Computed values

gamma-GaSe in R3m, neutral Se-on-Ga antisite (site 2 of 2), under -1% of biaxial strain in the (0001) plane, 28-atom cell, Ga-rich / PET-OMat-S+D3(BJ) (machine-learned potential) / formation energy 3.78 eV
BN in P-6m2 / HSE06@PBE / theoretical band gap 5.62 eV [lab value: optical gap 6.04 eV (deep-UV cryogenic micro-photoluminescence of the exciton)]